Calculated properties

With an optimally tuned hybrid, we obtain for NaAlS<sub>2</sub> (R-3m, rhombohedral) a calculated E<sub>g</sub> of 4.3 eV.

With r²SCAN, we obtain for Re<sub>2</sub>BeSi<sub>3</sub> (C222, orthorhombic) a volume per atom of 12 Å3/atom.

Calculations on Cs<sub>2</sub>AgH (R-3m, rhombohedral) with r²SCAN+rVV10 yield a ΔH<sub>f</sub> of 0.0 eV per atom.

Calculations on Na2HgPb (F-43m) with r²SCAN yield a ρ of 7.54 g/cc, an energy relative to the most stable decomposition products of 18 meV per atom, a cohesive energy per atom of 1.61 eV per atom and a Fermi-level density of states of 0.14 per eV per atom.

Calculations on RbIn<sub>2</sub>Cl<sub>2</sub>F<sub>5</sub> (I4/mmm, tetragonal) with r²SCAN+rVV10 yield a net spin moment of 0.0 μ_B/atom.

With r²SCAN+rVV10, we obtain for pyroxene NaGe<sub>2</sub>VO<sub>6</sub> a net spin moment of 0.0 μ_B/atom.

With r²SCAN+U+rVV10, we obtain for KMnRuBr<sub>6</sub> (P312, trigonal) (remark: the magnetic order is undecided) a net spin moment of 0.4 μ_B/atom.

Calculations on IrSbI (P2<sub>1</sub>/c, monoclinic) with r²SCAN yield a ρ of 10.38 g/cc, an energy relative to the most stable decomposition products of 355 meV per atom, a cohesive energy per atom of 3.60 eV per atom and a Fermi-level density of states of 0.41 per eV per atom.

Calculations on CoFeF<sub>6</sub> (C2/m, monoclinic) with r²SCAN+U yield a volume per atom of 13 Å3/atom.

Calculations on Dy2S3 (R-3c) with HSE (remark: 4f levels left out) yield a calculated E<sub>g</sub> of 3.4 eV. Measurements on Dy2S3 (Th3P4 type, I-43d) find an optical gap of 3.0 eV (approximate absorption edge, composition near Dy2S3).

Calculations on NiSiSe (P2<sub>1</sub>3, cubic) with GGA-PBE yield a calculated E<sub>g</sub> of 0.0 eV.

With r²SCAN linear response, we obtain for Sr<sub>2</sub>MnP<sub>2</sub> (Cmc2<sub>1</sub>, orthorhombic) a spin-wave bandwidth (linear response) of 33 meV, a θ<sub>CW</sub> (linear response) of -368 K and a spin-wave velocity (linear response) of 17.3 km s⁻¹.

With r²SCAN, we obtain for GdAu (Immm, orthorhombic) a volume per atom of 24 Å3/atom. Experiment gives GdAu (Pm-3m) a volume of 23.35 Å³/atom (diffraction).

With r²SCAN+rVV10, we obtain for Zr<sub>2</sub>TiCl<sub>6</sub> (Cm, monoclinic) a volume per atom of 21 Å3/atom.

With r²SCAN, we obtain for BaTaPN4 (I-4) a ΔH<sub>f</sub> of -1.1 eV per atom.

With GGA-PBE, we obtain for Li<sub>4</sub>CeTl<sub>3</sub> (Im-3m, cubic) a volume per atom of 23 Å3/atom.

With r²SCAN+rVV10, we obtain for Ba<sub>2</sub>SbBr (R-3m, rhombohedral) a volume per atom of 42 Å3/atom.

With r²SCAN, we obtain for MgNiGeO4 (Imma) a highest magnetic moment on any atom of 1.59 μB, a μ<sub>0M</sub> of 0.00 T and a FM stabilisation energy against the most favourable competing order of -150 meV per magnetic atom.

Calculations on TaRu<sub>3</sub> (P6<sub>3</sub>/mmc, hexagonal) with GGA-PBE yield a modulus of elasticity in shear of 95 GPa and a Young modulus of 255 GPa.

Calculations on Gd<sub>2</sub>In (P6<sub>3</sub>/mmc, hexagonal) with r²SCAN yield a ΔH<sub>f</sub> of -0.5 eV per atom.

Calculations on Ti<sub>2</sub>SnS<sub>5</sub> (C2/m, monoclinic) with HSE yield a calculated lowest direct bandgap of 0.90 eV.

Calculations on vacancy-ordered double perovskite Rb<sub>2</sub>MnCl<sub>6</sub> with GGA-PBE yield a net spin moment of 0.0 μ_B/atom.

Calculations on BaSrSn (P4/nmm, tetragonal) with HSE yield a calculated E<sub>g</sub> of 0.5 eV.

With r²SCAN, we obtain for Ca2Cu2In (P4/mbm) a modulus of elasticity in shear of 20 GPa and a Young modulus of 54 GPa.

With r²SCAN+rVV10, we obtain for RbSiF<sub>5</sub> (P4/mmm, tetragonal) a ρ of 3.28 g/cc and a cohesive energy per atom of 4.85 eV per atom.

Calculations on PdPb<sub>7</sub>Bi<sub>2</sub> (I-4, tetragonal) with r²SCAN yield a calculated E<sub>g</sub> of 0.0 eV.

Calculations on CoAlSi (Pnma, orthorhombic) with r²SCAN yield a ΔH<sub>f</sub> of -0.4 eV per atom.

With r²SCAN, we obtain for VW<sub>2</sub>Ir<sub>4</sub>Ga (Pmm2, orthorhombic) a modulus of elasticity in shear of 104 GPa and a Young modulus of 280 GPa.

Calculations on NaCaBiI<sub>6</sub> (P312, trigonal) with vdW-DF-cx yield a calculated E<sub>g</sub> of 2.2 eV.

With r²SCAN+rVV10, we obtain for K<sub>3</sub>BeF<sub>5</sub> (I4/mcm, tetragonal) a volume per atom of 15 Å3/atom. In the lab, K3BeF5 (P4/ncc) shows a volume of 15.38 Å³/atom (diffraction).

Calculations on LaGdNiAu (Amm2, orthorhombic) with r²SCAN yield a volume per atom of 24 Å3/atom.

Calculations on PrB<sub>2</sub>C<sub>2</sub> (P4/mbm, tetragonal) with r²SCAN yield a modulus of elasticity in shear of 126 GPa and a Young modulus of 304 GPa.